Calculated properties

According to OFR2, Fe₃CoSi₄ (R3) ((0001)-plane biaxial strain: +3.6%, cell clamped out of plane) has a density of states N(E) averaged over approximately EF ± 0.2 eV of 0.535 states/eV per atom, a spin polarisation near the Fermi level of -64.88 % and a largest local magnetic moment (spin contribution) of 1.042 μB.
According to HSE06, Co2Nb3Ge4 (C2/m) has a calculated Eg of 0.00 eV.
According to r2SCAN+D3(BJ), C₄H₆I₂N₂Zn (Cmcm) (P = 2 GPa) has a unit-cell parameter a of 8.257 Å, a unit cell dimension b of 10.44 Å, a c of 10.18 Å, a ρ of 3.037 g cm⁻³, a ⟨dNN⟩ of 1.353 Å and a min. H–1NN distance of 1.084 Å. Measurements on C4H6I2N2Zn (Cmcm) find a = 8.705, b = 11.391, c = 10.512 Å (220 K, diffraction, on the paper's own axes).
According to PBEsol, AgGaTeS (I212121) has an effective mass of electrons of 0.08 mₑ.
At the PET-OMat-S (machine-learned potential) level, CoPdNi₄ (C2/m) shows an E_form of 0.04 eV atom⁻¹.
At the r2SCAN level, Pt7LiCu4 (Pmm2) shows a density of states N(E) averaged over approximately EF ± 0.4 eV of 0.661 states/eV per atom.
According to rev-vdW-DF2, Li₂MgZnF₆ (P4/mmm) has an effective mass of electrons of 0.61 mₑ.
At the N12 level, TaTi₃V₆W₂ (R3̄m) (ordered R3̄m structure with 50% unlike-atom pairs) (remark: doubtful: it includes the strain energy of another functional's geometry) shows an E_form of 0.02 eV atom⁻¹.
At the PBEsol level, TiMnCo6 (P4/mmm) shows an E_form of -0.14 eV atom⁻¹.
At the PBEsol level, FePd6Ni2 (Fmmm) (-1.2% biaxial strain in the (001) plane) shows a cell volume per atom of 13.3 Å3/atom.
According to PBEsol, ScPt5As (P4/mmm) (on the lattice of YPt5As) has an elastic stiffness constant C33 of 235.2 GPa, an elastic stiffness constant C44 of 65.75 GPa, a Poisson's ratio (Voigt–Reuss–Hill average) of 0.327, a longitudinal acoustic velocity (polycrystalline average) of 4.061 km s⁻¹, an isotropic aggregate VS of 2.060 km s⁻¹ and an elastic Debye temperature θD of 269.1 K.
According to SevenNet-l3i5 (machine-learned potential), MgCuZn4O6 (P3) has a compression modulus of 118 GPa.
According to MN15-L, Mo₃Co₃Ru₂ (Pmm2) (remark: doubtful) has a density of states N(E) averaged over approximately EF ± 0.2 eV of 1.083 states/eV per atom.
At the LDA level, SrCuSeF (P4/nmm) shows an effective mass of electrons of 0.23 mₑ.
At the PET-OMat-S (machine-learned potential) level, Ta₅Mn₄Co (P4/mmm) shows an elastic stiffness constant C44 of 80.32 GPa, a Poisson's ratio (Voigt–Reuss–Hill average) of 0.317, a longitudinal acoustic velocity (polycrystalline average) of 5.038 km s⁻¹, an isotropic aggregate VS of 2.608 km s⁻¹ and an elastic Debye temperature θD of 357.5 K.
At the r2SCAN level, La₃In₄Ge₂ (C2/m) (under biaxial strain of -3% in the (001) plane) shows a cell volume per atom of 26.4 Å3/atom.
At the HSE06 level, OsRuRh₈ (P2/m) shows a calculated Eg of 0.00 eV.
At the MACE-MPA-0 (machine-learned potential) level, MgAl₂P₂ (P6₃/mmc) shows a polycrystalline shear modulus in the Voigt-Reuss-Hill approximation of 34.40 GPa, a Hill-averaged Young's modulus of 89.29 GPa, an elastic stiffness constant C11 of 132.0 GPa, an elastic stiffness constant C12 of 53.32 GPa, an elastic stiffness constant C13 of 42.57 GPa and an elastic stiffness constant C33 of 122.8 GPa.
At the PBEsol level, Fe₆CoMn₂Ni₃ (P4mm) (remark: doubtful) shows a unit-cell parameter a of 2.456 Å, a c of 21.11 Å, a ρ of 8.868 g cm⁻³ and a ⟨dNN⟩ of 2.452 Å.
According to LDA, NiCo₆Ge (P6̄m2) (under biaxial strain of -0.75% in the (0001) plane) has a density of states N(E) averaged over approximately EF ± 0.2 eV of 1.328 states/eV per atom, a spin polarisation near the Fermi level of -61.40 % and a largest local magnetic moment (spin contribution) of 1.331 μB.
At the PBEsol level, Rh₃ReAs₄ (Pm) (under biaxial strain of +1% in the (001) plane) shows a density of states N(E) averaged over approximately EF ± 0.2 eV of 0.569 states/eV per atom, a strain energy per atom of 2.617 meV/atom and a mean in-plane stress σ∥ (positive = tensile) of 2.550 GPa.
According to r2SCAN, In3GaAl2As6 (Cm) has a calculated Eg of 0.85 eV.
At the HSEsol level, α-tungsten carbide (-2.4% strain applied along the [11̄00] axis) shows a density of states N(E) averaged over approximately EF ± 0.2 eV of 0.084 states/eV per atom, a strain energy per atom of 14.13 meV/atom and a σ_uniaxial (tensile > 0) of -18.63 GPa.
At the HSE12s level, Mn₃Co₃Ni₂ (Immm) (under biaxial strain of +2% in the (100) plane) shows a calculated Eg of 0.00 eV.
According to PBEsol, Ir₃Pd₅ (C2/c) has a cell volume per atom of 14.4 Å3/atom.
According to EAM (force field), Ti₅Cu₃Al₂ (P3m1) has a polycrystalline shear modulus in the Voigt-Reuss-Hill approximation of 30.82 GPa, a Hill-averaged Young's modulus of 82.95 GPa, an elastic stiffness constant C11 of 138.8 GPa, an elastic stiffness constant C12 of 84.87 GPa, an elastic stiffness constant C13 of 53.82 GPa and an elastic stiffness constant C33 of 146.2 GPa.
According to HSE06, Cu₂InAlS₂Se₂ (P1) has a calculated Eg of 1.80 eV.
According to r2SCAN, Mn2Fe2Pd3 (Imm2) (+4.5% shear strain between [100] and [010]) (remark: doubtful: it relaxed to a cell whose proportions differ from the given one's by over 8%) has a density of states N(E) averaged over approximately EF ± 0.2 eV of 0.490 states/eV per atom, a spin polarisation near the Fermi level of -41.53 %, a largest local magnetic moment (spin contribution) of 3.969 μB, a strain energy per atom of 8.908 meV/atom and a shear stress component of 4.439 GPa.
At the optB88-vdW level, Y₆CoBiSb (P6̄) ((101̄0)-plane biaxial strain: +3%, cell clamped out of plane) (remark: doubtful: the average over energy may be far from the value at the Fermi level itself, and can even change the other way) shows a density of states N(E) averaged over approximately EF ± 0.2 eV of 1.323 states/eV per atom.
According to PET-MAD-S 1.6 (machine-learned potential), MgIn2HfN4 (P2/m) has an E_form of -0.78 eV atom⁻¹.
At the HSE06 level, Mg₃Zn₂CdS₃Se₃ (Cm) shows an E_form of -1.15 eV atom⁻¹.
At the MS0 level, Ta₃VMoC₅ (Cm) shows a density of states N(E) averaged over approximately EF ± 0.2 eV of 0.358 states/eV per atom.